Computed values

- Ti3Mo3Al2C4 [P3m1]: PBE c33 344.1 GPa, c44 146.3 GPa, isotropic Poisson ratio (VRH) 0.228
- Si3Ge5 [P-43m]: PET-OMat-S (machine-learned potential) Voigt–Reuss–Hill shear modulus 50.70 GPa, Young's modulus (Voigt–Reuss–Hill average) 122.1 GPa, mixing energy relative to Si and Ge in the Fd-3m structure 22.04 meV per atom, isotropic Poisson ratio (VRH) 0.204, empirically predicted hardness HV 7.656 GPa, aggregate compressional wave velocity VP 5.735 km s⁻¹
- monoclinic WMo2S6 [Cm, no. 8], two-dimensional (2D) nanosheet, 1 layer: PBE+D3(BJ) mean nearest-neighbor separation 2.404 angstrom, thickness t measured between outermost atomic centres 3.139 angstrom, lattice parameter along the a axis 5.466 angstrom
- trigonal NbWS2Se2 [P3m1, no. 156], neutral Va_Se center (next to 3 W), 24-atom cell, from the pure elements: PBE+D3(BJ) formation enthalpy 3.41 eV
- WSSe, neutral Va_W center in a sheet, 36-atom cell: HSE06 (remark: doubtful) VBM depth below vacuum 5.29 eV
- orthorhombic ordered Hf0.25Zr0.75O2 [Pmm2, no. 25]: HSE06@PBE theoretical largest eigenvalue gap in the neighborhood of the Fermi level 6.167 eV, theoretical energy separation between the highest filled and lowest empty states 6.167 eV
- ZrO2, film, in (101) orientation,, about 15 Å thick, with Se for the outermost O: HSE06@PBE theoretical lowest direct bandgap 2.423 eV
- orthorhombic TaNb2CN2 [Immm, no. 71]: PBEsol density of states within about 0.4 eV of the Fermi energy 0.414 states/eV per atom
- rock-salt ZrC [Fm-3m], (001) surface, 9.3 Å film: PBE (remark: doubtful: it includes the strain energy of another functional's geometry) surface energy γ 1.60 J m-2; vs expt.: ZrC (Fm-3m): mean surface energy 0.9 J/m²
- trigonal Ge3C [P3m1, no. 156], (11-20) surface plane, 8.9 Å film: vdW-DF-cx (remark: doubtful: it includes the strain energy of another functional's geometry) surface energy γ 0.55 J m-2
- monoclinic HfAl3 [C2/m, no. 12], neutral Va_Al center (site 2 of 3), 32-atom cell, Hf-rich: r2SCAN formation enthalpy 1.33 eV
- tetragonal PbSnSe2 [P4/nmm, no. 129], (100) surface plane, 8.7 Å film: PBEsol electron affinity (EA) 3.72 eV
- trigonal Co4Cu3 [P3m1, no. 156]: EAM (force field) Voigt–Reuss–Hill shear modulus 59.94 GPa, Young's modulus (Voigt–Reuss–Hill average) 158.5 GPa, c11 238.6 GPa, c12 127.6 GPa, c13 81.50 GPa, c33 279.6 GPa
- BiI [P-1], S substituting for I (site 4 of 4), 1 in 16: PBE+D3(BJ) lattice parameter along the a axis 4.367 angstrom, b-axis lattice constant 7.382 angstrom, cell parameter along the c axis 19.85 angstrom, average distance from the dopant site to its 2 nearest neighbors 2.635 angstrom, change in average atomic volume -2.432 %
- rutile-type CaBr2 [P42/mnm, no. 136], neutral Va_Br center, 24-atom cell, Br-rich: PBE (remark: doubtful: it includes the strain energy of another functional's geometry) formation enthalpy 4.36 eV
- trigonal SrMn2As2 [P-3m1, no. 164], Ge_As center, 1 in 12: PBEsol (remark: not the ground state) density of states within about 0.4 eV of the Fermi energy 0.800 states/eV per atom, degree of spin polarisation around EF -9.56 %, net spin magnetic moment per cell 27.98 μB, maximum local spin moment 2.583 μB
- orthorhombic WGeSi [Cmmm, no. 65], (100) surface plane, 9.3 Å film: PBEsol theoretical Eg 0.00 eV
- orthorhombic FeOCl [Pmmn, no. 59]: rev-vdW-DF2 average volume per atom 15.7 Å³ per atom; vs expt.: volume 16.47 Å³/atom (diffraction)
- trigonal HfSSe [P3m1, no. 156], two-dimensional (2D) nanosheet, 4 layers: HSE06 (remark: doubtful) electron affinity (EA) 4.83 eV
- trigonal ordered Cd0.25Zn0.75O [P3m1, no. 156]: HSE06@PBE theoretical largest eigenvalue gap in the neighborhood of the Fermi level 1.745 eV, theoretical energy separation between the highest filled and lowest empty states 1.745 eV; vs expt.: Cd0.25Zn0.75O (alloy, P63mc): band gap 2.46 eV (film, near-band-edge luminescence)
- rock-salt YN [Fm-3m, no. 225], (001) surface plane, 7.4 Å film: HSE06@PBE VBM depth below vacuum 3.91 eV
- Na3As-type Na3Sb, (10-10) surface plane, 13.9 Å film: PET-OMat-S (machine-learned potential) surface energy γ 0.59 J m-2
- WMoSi4 [Cmme], neutral W-on-Mo antisite, 36-atom cell, from the pure elements: optB88-vdW (remark: doubtful: it includes the strain energy of another functional's geometry) formation enthalpy 0.32 eV
- trigonal Al3SbAs2 [P3m1, no. 156], (11-20) surface plane, 6.3 Å film: WC (remark: doubtful: the gap is so narrow that the bands may be crossed or inverted) theoretical lowest direct bandgap 0.172 eV
- trigonal TaNbCN [P3m1, no. 156], B_N center, 1 in 9: PBE density of states within about 0.4 eV of the Fermi energy 0.553 states/eV per atom
- ScInAl2N4 [P2/m], neutral Sc-on-Al antisite (site 1 of 2), 32-atom cell: PBEsol theoretical largest eigenvalue gap in the neighborhood of the Fermi level 1.673 eV, theoretical energy separation between the highest filled and lowest empty states 1.673 eV
- monoclinic Hf2Sn2Se3S5 [Cm, no. 8], two-dimensional (2D) nanosheet, 2 layers: HSE03 (remark: doubtful) electron affinity (EA) 6.22 eV
- rhombohedral HgZn4SeS2Te2 [R3m, no. 160]: PBEsol (remark: doubtful: the k-mesh, or the interpolation on it, may be too coarse) average volume per atom 24.6 Å³ per atom
- trigonal ordered In0.5Ga0.5As [P3m1, no. 156], (11-20) surface plane, 6.2 Å film: r²SCAN0 VBM depth below vacuum 6.15 eV
- YScAlN3 [P3m1], (11-20) surface, 8.0 Å film: PBE VBM depth below vacuum 2.85 eV
- cubic NiO [Fm-3m, no. 225], (110) surface plane, 8.6 Å film: rev-vdW-DF2 (remark: doubtful: it includes the strain energy of another functional's geometry) surface energy γ 1.04 J m-2
- monoclinic TiNb2Al9 [C2/m, no. 12], neutral Ti_Nb center, 24-atom cell, from the pure elements: SevenNet-l3i5 (machine-learned potential) formation enthalpy 0.00 eV